First-principles data

In experiments on Cu2FeGeS4 (I-42m), the ordered moment is 3.5 μB (for Fe, give or take 0.3, at 4.2 K, by neutron diffraction, on a powder).
Q: What does r2SCAN meta-GGA give for Cu2FeGeS4 (space group I-42m) (remark: not the ground state)?
A: The average DOS within approximately ±0.4 eV of the Fermi level is 0.111 states/eV per atom, the DOS spin polarization near E_F is -45.36 % and the largest single-site spin moment (m_max) is 3.208 μ_B.

Task: estimate the DFT-LDA result for Sb substituting for Nb in TaNb2C3 (space group P-3m1) (1 in 8).
Answer: average DOS within approximately ±0.4 eV of the Fermi level 0.309 states/eV per atom